Computed values

| Formula | Symmetry | Case | measured | Theory | Remark | Result |
|---|---|---|---|---|---|---|
| RbKAlF5 | Pmmm | neutral K vacancy, 32-atom cell, from the pure elements | - | MACE-MPA-0 (machine-learned potential) | - | E_f 4.09 eV |
| LiH2OCl | Pmma | N substituting for O, 1 in 8 | - | PBEsol+SOC | - | total magnetization of the cell 1 μ_B; highest spin magnetic moment among all atomic sites 0.581 μ_B; maximum on-site orbital magnetic moment (absolute value) 0.001 μ_B |
| cubic AlPdTiZn | F-43m, No. 216 | (110) surface, 4.4 Å film | - | r2SCAN | - | work function 4.45 eV |
| Ga3PtRu2 | - | (010)-oriented film, about 13 Å thick ({110} on the underlying cubic axes), with Cu for the outermost Ru | - | r2SCAN | doubtful | density of electronic states g(E) within roughly 0.2 eV on either side of the Fermi level 0.425 states/eV per atom |
| monoclinic CN2O3Ti6 | C2/m, No. 12 | - | - | PBEsol | - | ΔHf -2.17 eV per atom |
| tetragonal Ni2SnZr2 | P42/mnm, No. 136 | V_{Sn}^0 defect, 40-atom cell | - | HSE06 | - | density of electronic states g(E) within roughly 0.4 eV on either side of the Fermi level 0.455 states/eV per atom |
| monoclinic Cd2ORb2Se2 | C2/m, No. 12 | (010) surface, 4.3 Å film | - | HISS | - | calculated smallest direct gap 2.546 eV |
| IrGaGe2 | Cmcm | (010) surface, 12.8 Å film | - | r2SCAN+SOC | - | E_surf 0.90 J/m² |
| Mo2SSe2Te | - | sheet | - | r2SCAN | doubtful | ionisation energy 5.08 eV |
| tetragonal manganese(II) nitride | P4/mmm, No. 123 | - | Mn3N2 (I4/mmm): ordered moment = 3.4 μB (for Mn, 11 K, neutron powder diffraction) | PBEsol | - | density of electronic states g(E) within roughly 0.4 eV on either side of the Fermi level 0.647 states/eV per atom; highest spin magnetic moment among all atomic sites 2.435 μ_B |
| tetragonal B2Co2Gd | I4/mmm, No. 139 | - | - | TASK | - | density of electronic states g(E) within roughly 0.2 eV on either side of the Fermi level 0.309 states/eV per atom; spin polarization around the Fermi energy 1.25 %; highest spin magnetic moment among all atomic sites 6.816 μ_B |
| tetragonal Ni3Sc2Y | P4/mmm, No. 123 | (110) surface, 9.0 Å film | - | optPBE-vdW | - | work function 3.47 eV |
| cubic OsRuSiTi | F-43m, No. 216 | Ga_{Si} defect, 1 in 8 | - | TPSS | doubtful: it includes the strain energy of another functional's geometry | substitution energy 0.83 eV |
| BaN3Cl | P21/m | - | - | HSE06 | - | calculated widest band gap in the vicinity of the Fermi level 5.413 eV; calculated energy gap between occupied and unoccupied states 5.413 eV |
| orthorhombic MnO8Sb2Sn | Cmmm, No. 65 | (010) surface, 6.8 Å film | - | HSE06 | not the ground state; doubtful: it includes the strain energy of another functional's geometry | E_surf 0.46 J/m² |
| tetragonal Cu2LaO4 | I41/a, No. 88 | Hg_{Cu} defect, 1 in 8 | - | r2SCAN | doubtful: the cells may differ in a second way, such as a distortion that only some of them made, so their differences needn't come from the stated change | density of electronic states g(E) within roughly 0.4 eV on either side of the Fermi level 0.134 states/eV per atom; spin polarization around the Fermi energy 45.55 %; highest spin magnetic moment among all atomic sites 0.582 μ_B |
| orthorhombic B4UW | Cmmm, No. 65 | Hf_{U} defect, 1 in 4 | - | LDA | doubtful | total magnetization of the cell 0.000 μ_B |
| AgCdInSe3 | Cm | - | - | MACE-MPA-0+D3(BJ) (machine-learned potential) | without LO-TO splitting | top zone-centre optical mode 210 cm^-1 |
| trigonal AgIn2Ni2 | P3m1, No. 156 | - | - | LDA | - | density of electronic states g(E) within roughly 0.2 eV on either side of the Fermi level 0.578 states/eV per atom |
| orthorhombic AgHS | Ama2, No. 40 | - | - | mBEEF | - | calculated widest band gap in the vicinity of the Fermi level 1.554 eV; calculated energy gap between occupied and unoccupied states 1.554 eV |
| Ti4Fe3RuAl8 | P-43m | - | - | WC | doubtful: it includes the strain energy of another functional's geometry | energy of mixing ΔE_mix (reference states: TiRuAl2 and TiFeAl2, both in space group F-43m) 2.816 meV/atom |
| cubic AlCuNiTi | F-43m, No. 216 | - | - | WC | - | density of electronic states g(E) within roughly 0.4 eV on either side of the Fermi level 0.527 states/eV per atom |
| rhombohedral Gd4O9Sr3 | R3, No. 146 | V_{Gd}^0 defect (site 2 of 4), 32-atom cell | - | PBEsol | - | total magnetization of the cell 46 μ_B; highest spin magnetic moment among all atomic sites 6.844 μ_B |
| tetragonal Cu2S4SiSr | I-42m, No. 121 | - | - | PET-OMAD-S (machine-learned potential) | - | lowest ω_opt(Γ) (< 0 if imaginary) 60.76 cm^-1 |